Crystal	Symmetry	Case	Theory	Remark	Result	experiment
KCuSe	No. 194	neutral native K interstitial (K<sub>i</sub>), 24-atom supercell	HSE	-	calculated largest gap near E<sub>F</sub> 1.131 eV; calculated gap between the highest occupied and lowest unoccupied levels 0.000 eV	-
Zr3GeO8	I-42m	La substituting for Zr (4-fold site), 1 in 6	r²SCAN	-	calculated largest gap near E<sub>F</sub> 4.380 eV; calculated gap between the highest occupied and lowest unoccupied levels 0.000 eV	-
Mg<sub>2</sub>PdO<sub>4</sub>	No. 74	substitutional Be impurity at the Mg site (BeMg) (6-fold site), 1 out of 16	GGA-PBEsol	-	calculated largest gap near E<sub>F</sub> 0.738 eV; calculated gap between the highest occupied and lowest unoccupied levels 0.738 eV	-
β-Ge3N4	P63/m	Ni substituting for Ge, 4.17% Ni	GGA-PBEsol	-	calculated largest gap near E<sub>F</sub> 0.792 eV; calculated gap between the highest occupied and lowest unoccupied levels 0.048 eV	-
SeO<sub>2</sub>	No. 26	substitutional Pb impurity at the Se site (PbSe) (site 2 of 2), 6.25% Pb substitution	rVV10	-	calculated largest gap near E<sub>F</sub> 1.576 eV; calculated gap between the highest occupied and lowest unoccupied levels 1.022 eV	-
Mg2HfZrN4	P2/m	-	HSE	-	calculated largest gap near E<sub>F</sub> 2.111 eV; calculated gap between the highest occupied and lowest unoccupied levels 2.111 eV	-
GaAl7As8	Amm2	-	DD-r2SCANH	-	calculated largest gap near E<sub>F</sub> 2.347 eV; calculated gap between the highest occupied and lowest unoccupied levels 2.347 eV	-
Na<sub>2</sub>TaBiO<sub>6</sub>	No. 146	-	HSE	-	calculated largest gap near E<sub>F</sub> 2.747 eV; calculated gap between the highest occupied and lowest unoccupied levels 2.747 eV	-
pyrite-type PbO<sub>2</sub>	-	substitutional Ge impurity at the Pb site (GePb), 12.5% Ge substitution	LC-ωPBE	doubtful	calculated largest gap near E<sub>F</sub> 4.700 eV; calculated gap between the highest occupied and lowest unoccupied levels 4.700 eV	undoped PbO2 (β, P42/mnm): optical gap = 1.7 eV
MgIn<sub>2</sub>Se<sub>4</sub>	No. 227	neutral native Mg interstitial (Mg<sub>i</sub>), 28-atom supercell	GGA-PBEsol	-	calculated largest gap near E<sub>F</sub> 0.371 eV; calculated gap between the highest occupied and lowest unoccupied levels 0.000 eV	-
ThPdPb	No. 216	neutral vacancy on the Th sublattice (VTh), 24-atom supercell	GGA-PBEsol	-	calculated largest gap near E<sub>F</sub> 0.249 eV; calculated gap between the highest occupied and lowest unoccupied levels 0.000 eV	-
tetragonal WO<sub>3</sub>	No. 130	-	HSE	-	calculated largest gap near E<sub>F</sub> 2.359 eV; calculated gap between the highest occupied and lowest unoccupied levels 2.359 eV	WO3 (P21/c): band gap = 2.7 eV
LiSbF<sub>6</sub>	No. 148	-	HSEsol	-	calculated largest gap near E<sub>F</sub> 7.679 eV; calculated gap between the highest occupied and lowest unoccupied levels 7.679 eV	-
tetragonal BaWO<sub>4</sub>	-	substitutional Ag impurity at the W site (AgW), 1 out of 4	r²SCAN	-	calculated largest gap near E<sub>F</sub> 1.958 eV; calculated gap between the highest occupied and lowest unoccupied levels 0.528 eV	-
KHg<sub>2</sub>AlS<sub>4</sub>	No. 23	neutral Hg-on-Al antisite defect (HgAl), 32-atom supercell	DFT-LDA	doubtful: the moment doesn't fit the electron count, so bands are partly filled on this k-mesh	calculated largest gap near E<sub>F</sub> 1.258 eV; calculated gap between the highest occupied and lowest unoccupied levels 0.000 eV	-
In<sub>8</sub>PoS<sub>7</sub>Se<sub>4</sub>	No. 1	middle dopant–dopant configuration	MS1	-	calculated largest gap near E<sub>F</sub> 1.760 eV; calculated gap between the highest occupied and lowest unoccupied levels 1.760 eV	-
TlCr<sub>5</sub>Se<sub>8</sub>	No. 2	substitutional vanadium impurity at the Cr site (site 1 of 3), 1 out of 10	HISS	-	calculated largest gap near E<sub>F</sub> 1.262 eV; calculated gap between the highest occupied and lowest unoccupied levels 1.262 eV; M<sub>tot</sub> per cell 29 μ_B; largest local magnetic moment (spin contribution) 3.202 μ_B	-
antifluorite Na<sub>2</sub>Se	-	substitutional S impurity at the Se site (SSe), 1 out of 8	DFT-LDA	-	calculated largest gap near E<sub>F</sub> 1.911 eV; calculated gap between the highest occupied and lowest unoccupied levels 1.911 eV	-
InAlO<sub>3</sub>	No. 146	neutral vacancy on the In sublattice (VIn) (3-fold site), 40-atom supercell	HSE	-	calculated largest gap near E<sub>F</sub> 1.994 eV; calculated gap between the highest occupied and lowest unoccupied levels 1.673 eV; M<sub>tot</sub> per cell 3 μ_B; largest local magnetic moment (spin contribution) 0.689 μ_B	-
NaY2AgSe4	P2/m	Co substituting for Ag, 1 in 4	HSE	-	calculated largest gap near E<sub>F</sub> 2.292 eV; calculated gap between the highest occupied and lowest unoccupied levels 2.292 eV; M<sub>tot</sub> per cell 2 μ_B; largest local magnetic moment (spin contribution) 1.943 μ_B	-
α-NiMoO<sub>4</sub>	-	-	HSE	-	calculated largest gap near E<sub>F</sub> 4.181 eV; calculated gap between the highest occupied and lowest unoccupied levels 4.181 eV; largest local magnetic moment (spin contribution) 1.744 μ_B	optical gap = 2.81 eV (powder, UV-Vis diffuse reflectance), ordered moment = 1.45 μB (for Ni, 1.5 K, neutron powder diffraction)
CdSnSiO<sub>5</sub>	No. 15	neutral Si-on-Sn antisite defect (SiSn), 48-atom supercell	HSE	-	calculated largest gap near E<sub>F</sub> 3.912 eV; calculated gap between the highest occupied and lowest unoccupied levels 3.912 eV	-
Sr<sub>2</sub>SnO<sub>4</sub>	No. 64	substitutional Ti impurity at the Sn site (TiSn), 1 out of 4	rev-vdW-DF2	-	calculated largest gap near E<sub>F</sub> 3.482 eV; calculated gap between the highest occupied and lowest unoccupied levels 3.482 eV	undoped Sr2SnO4 (Cmce): optical gap = 4.6 eV (roughly, at an unstated temperature, by optical absorption)
HgZn<sub>5</sub>S<sub>6</sub>	No. 156	-	r2SCAN+SOC	-	calculated largest gap near E<sub>F</sub> 1.383 eV; calculated gap between the highest occupied and lowest unoccupied levels 1.383 eV	-